Crystal  Space group  System  Theory  Remark  Maximum zone-center phonon frequency (no LO-TO splitting) [cm^-1]  experiment
BiTe  Fm-3m  in the InTe lattice  PET-OMAD-S (machine-learned potential)  without LO-TO splitting  145  BiTe (P-3m1): highest zone-centre phonon = 128 cm⁻¹ (film, Raman at room temperature)
Y$_{3}$Zn$_{2}$Si  P4/mmm  in the Y$_{3}$Zn$_{2}$Ga lattice  SevenNet-0 (machine-learned potential)  without LO-TO splitting  195  -
CaBePH  P3m1  -  HSEsol  without LO-TO splitting  1442  -
Pb$_{2}$Fe$_{2}$OS$_{2}$F$_{2}$  I4/mmm  -  DFT-r2SCAN  without LO-TO splitting  527  -
La2AuSb  P4/mmm  -  AM05  without LO-TO splitting  155  -
PtS  P4$_{2}$/mmc  (100) biaxial strain, ε$_{∥}$ = -4.5%, ε$_{⊥}$ = 0  PET-MAD-S 1.6 (machine-learned potential)  without LO-TO splitting  563  -
LaAg$_{2}$Ga$_{2}$  I4/mmm  -  rev-vdW-DF2  without LO-TO splitting  237  -
PtAg$_{3}$  Pm-3m  +1% biaxial strain parallel to (111)  DFT-r2SCAN  without LO-TO splitting  173  -
OsCu$_{5}$  Cmmm  in the OsPt$_{5}$ lattice  MACE-MPA-0 (machine-learned potential)  without LO-TO splitting  132  -
Mg$_{3}$Sc$_{2}$O$_{6}$  R3m  -  DFT-r2SCAN  without LO-TO splitting  702  -
MgV$_{2}$Rh$_{3}$  P4/mmm  -  PET-OMat-S (machine-learned potential)  without LO-TO splitting  283  -
Cd$_{3}$Zn$_{4}$Te$_{7}$  R3m  -  SevenNet-l3i5 (machine-learned potential)  without LO-TO splitting  172  -
AgSnGaF$_{6}$  P312  -  DFT-r2SCAN  without LO-TO splitting  513  -
LaNi$_{2}$Si  Pmmn  -  DFT-r2SCAN  without LO-TO splitting  382  -
Ag2Sn3  P-3m1  -  rev-vdW-DF2  without LO-TO splitting  116  -
MgIn$_{2}$Se$_{4}$  I-42m  (110) biaxial strain, ε$_{∥}$ = +1.6%, ε$_{⊥}$ = 0  DFT-PBEsol  without LO-TO splitting  272  -
Pt$_{2}$CuAl  Pmmm  -  DFT-PBEsol  without LO-TO splitting  298  -
ordered Mg$_{0.25}$Hg$_{0.75}$S$_{0.5}$Te$_{0.5}$  R3m  (0001) biaxial strain, ε$_{∥}$ = +2%, ε$_{⊥}$ = 0  DFT-PBEsol  without LO-TO splitting  261  -
VTl2F4  I4/mmm  +1.6% biaxial strain in the (001) plane  DFT-r2SCAN  without LO-TO splitting  414  -
MgPbF6  R-3  on the lattice of CdPbF6  DFT-r2SCAN  without LO-TO splitting  549  -
Au$_{2}$HgSiTe$_{4}$  I-42m  -  DFT-r2SCAN  without LO-TO splitting  326  -
Hf$_{2}$TiS$_{5}$Se  Cm  +3% uniaxial strain parallel to [100]  PET-OMAD-S+D3(BJ) (machine-learned potential)  without LO-TO splitting  339  -
CdI2-type SiS$_{2}$  P-3m1  +1.5% biaxial strain parallel to (0001)  DFT (LDA)  without LO-TO splitting  556  unstrained SiS2 (bulk chain structure of edge-sharing tetrahedra, Ibam): highest zone-centre phonon = 630 cm⁻¹ (Raman)
MgLa$_{2}$Y  P4mm  -1.6% biaxial strain parallel to (001)  DFT-PBEsol  without LO-TO splitting  206  -
Hf2RhCu3  P4mm  -  DFT-PBEsol  without LO-TO splitting  206  -
ordered PbS$_{0.25}$Se$_{0.75}$  P4/mmm  -  DFT-PBEsol  without LO-TO splitting  173  -
Bi$_{2}$ScAlO$_{6}$  R3  -0.75% biaxial strain parallel to (0001)  DFT-r2SCAN  without LO-TO splitting  725  -
Hf$_{6}$N$_{2}$O  P-31m  at 5 GPa  MACE-MPA-0 (machine-learned potential)  without LO-TO splitting  495  -
Sr$_{3}$AlIn$_{2}$  P4/mmm  -  DFT-PBEsol  without LO-TO splitting  184  -
Sr$_{2}$AuP  R-3m  -  DFT-PBEsol  without LO-TO splitting  213  -
ZnMoO4  P21/c  -  DFT-PBEsol  without LO-TO splitting  997  ZnMoO4 (P2/c): highest zone-centre phonon = 878 cm⁻¹ (powder, FT-Raman)
orthorhombic WP$_{2}$  -  -  DFT-r2SCAN  without LO-TO splitting  545  highest zone-centre phonon = 550 cm⁻¹ (single crystal, Raman scattering)